formula & symmetry & system & theory & average volume per atom [Å³ per atom] & lab value \\
\hline
CuGaW₂O₈ & P2 & - & CHGNet 0.3.0 (machine-learned potential) & 11.3 & - \\
ZrTa & P4/mmm & - & LDA & 19.1 & - \\
ordered Sn₀.₅Ge₀.₅N & Ima2 & +0.5% (001) biaxial strain & SevenNet-l3i5 (machine-learned potential) & 14.7 & - \\
ScPb3B3 & R3m & - & PBEsol & 22.7 & - \\
CdSO₃ (cadmium sulfite) & P2₁/m & - & PBEsol & 12.5 & - \\
orthorhombic zinc germanium nitride & Pna2₁ & - & vdW-DF-cx & 11.6 & volume = 11.40 Å³/atom (diffraction) \\
NbWO₄ & P6̄m2 & - & PBE+D3(BJ) & 11.9 & - \\
SrPd2As2 & I4/mmm & - & r²SCAN & 19.9 & - \\
LiSc2Ga2 & P4/mbm & -1.2% biaxial strain in the (100) plane & PET-OMat-S (machine-learned potential) & 19.4 & - \\
HfN (hafnium mononitride) & F4̄3m & - & PBE & 14.9 & HfN (Fm-3m): volume = 11.53 Å³/atom (diffraction) \\
Pb₃Zr₂TiO₉ & Pm & -0.8% (010) biaxial strain & PBEsol & 13.7 & - \\
Ca₃Ag₃As₂P & P6̄2m & - & PBEsol & 20.2 & - \\
Zr3WRu2Si3 & Amm2 & +0.5% biaxial strain in the (100) plane & MACE-MPA-0 (machine-learned potential) & 16.3 & - \\
MgCdHF₃ & Cmcm & - & PBEsol & 12.5 & - \\
ZrTi2VSi8 & Pmm2 & - & r²SCAN & 14.5 & - \\
SiO₂ (silicon dioxide) & I4₁/amd & - & r²SCAN & 8.5 & SiO2 (P3221): volume = 12.55 Å³/atom (diffraction) \\
MgScInC & P6̄m2 & - & PBEsol & 18.4 & - \\
Bi2TeSe & P3m1 & - & MACE-MPA-0+D3(BJ) (machine-learned potential) & 31.7 & - \\
ordered AlP₀.₂₅As₀.₇₅ & Cm & -1.5% (001) biaxial strain & MACE-MPA-0+D3(BJ) (machine-learned potential) & 21.9 & - \\
Pt₃Zn₃Ga₂ & Pmm2 & - & PET-OMat-S (machine-learned potential) & 15.3 & - \\
KRb₃Ni₂O₄ & Amm2 & +2.4% (001) biaxial strain & PBE & 23.9 & - \\
CSiO₄ & F4̄3m & - & SevenNet-0 (machine-learned potential) & 13.7 & - \\
Mg₃NH₃ & Pm3̄m & - & LDA & 10.4 & - \\
ZrGeO₄ (zirconium germanate) & I4̄m2 & at p = 8 GPa & PBE & 12.3 & ZrGeO4 (I41/a) at ambient pressure: volume = 10.41 Å³/atom (diffraction) \\